{"compound": "AgCuCr2O4", "space_group": "C2/m", "system": "+2.25% shear strain between [100] and [010]", "method": "DFT (PBEsol)", "net spin moment [μ_B/atom]": 0.75}
{"compound": "gadolinium aluminate perovskite", "space_group": "#62", "method": "PBE+U", "net spin moment [μ_B/atom]": 1.40}
{"compound": "Pd2Pt2Fe3Mn", "space_group": "#47", "method": "DFT-LDA", "net spin moment [μ_B/atom]": 1.46}
{"compound": "V4Nb3TaO20", "space_group": "#6", "method": "PBE+U", "net spin moment [μ_B/atom]": 0.00}
{"compound": "vanadium dioxide", "space_group": "#62", "system": "[100]–[001] shear strain: +3.6%", "method": "DFT (PBEsol)", "net spin moment [μ_B/atom]": 0.33}
{"compound": "EuCd2As2", "space_group": "P-3m1", "experimental value": "saturation moment per atom 1.42 μB (trigonal layered, in a saturating field, 2 K, SQUID magnetisation)", "method": "DFT-LDA", "net spin moment [μ_B/atom]": 1.39}
{"compound": "FeCo", "space_group": "#187", "system": "[0001]–[11-20] shear strain: +4.5%", "experimental value": "unstrained FeCo (phase not stated): saturation moment per atom 2.4 μB (293 K)", "method": "DFT (PBE)", "remark": "not the ground state", "net spin moment [μ_B/atom]": 2.05}
{"compound": "Li2Cu2TeO6", "space_group": "C2/m", "method": "PBE0", "net spin moment [μ_B/atom]": 0.00}
{"compound": "FeTaS4", "space_group": "Cmmm", "system": "+1% biaxial strain in the (001) plane", "method": "DFT (PBE)", "net spin moment [μ_B/atom]": 0.00}
{"compound": "alpha-cobalt(II) sulfate", "system": "biaxial ε_∥ = +2.4%, (100) plane", "method": "RPBE", "net spin moment [μ_B/atom]": 0.50}
{"compound": "VLiH4", "space_group": "#109", "method": "DFT (PBEsol)", "remark": "not the ground state", "net spin moment [μ_B/atom]": 0.33}
{"compound": "MoBiCrSb3", "space_group": "#6", "system": "+1.2% strain applied along the [100] axis", "method": "PW91", "net spin moment [μ_B/atom]": 0.80}
{"compound": "IrCo3", "space_group": "P-6m2", "system": "-2% biaxial strain in the (0001) plane", "method": "DFT (PBE)", "net spin moment [μ_B/atom]": 1.24}
{"compound": "FeLi2O3", "space_group": "#36", "system": "biaxial ε_∥ = -1%, (100) plane", "method": "LDA+U", "net spin moment [μ_B/atom]": 0.00}
{"compound": "Ti2MoHfO8", "space_group": "#35", "method": "SCAN", "net spin moment [μ_B/atom]": 0.17}
{"compound": "V2AgLaO6", "space_group": "#123", "system": "under 4 GPa", "method": "DFT (PBE)", "net spin moment [μ_B/atom]": 0.19}
{"compound": "CoAlRuTa", "space_group": "#47", "system": "cell parameters taken from TaRuIrCo", "method": "r2SCAN meta-GGA", "net spin moment [μ_B/atom]": 0.11}
{"compound": "L12 NiPt3", "space_group": "#221", "system": "biaxial ε_∥ = +0.5%, (001) plane", "method": "DFT (PBE)", "net spin moment [μ_B/atom]": 0.00}
{"compound": "Mn2SeTe", "space_group": "#187", "system": "-3.6% [0001] uniaxial strain, lateral dimensions fixed", "method": "DFT (PBEsol)", "net spin moment [μ_B/atom]": 0.00}
{"compound": "CrZrN2", "space_group": "#187", "system": "cell parameters taken from ZrWN2", "method": "DFT (PBEsol)", "net spin moment [μ_B/atom]": 0.69}
{"compound": "PrBiSe2Cl2", "space_group": "P4mm", "method": "LDA (VWN)", "net spin moment [μ_B/atom]": 0.33}
{"compound": "CCTO (CCTO)", "system": "biaxial ε_∥ = +0.75%, (001) plane", "method": "DFT (PBE)", "net spin moment [μ_B/atom]": 0.15}
{"compound": "Co2Ir2Ru", "space_group": "#139", "method": "DFT (PBE)", "net spin moment [μ_B/atom]": 0.68}
{"compound": "MnCoPtNi", "space_group": "Pmmm", "method": "rev-vdW-DF2", "net spin moment [μ_B/atom]": 1.09}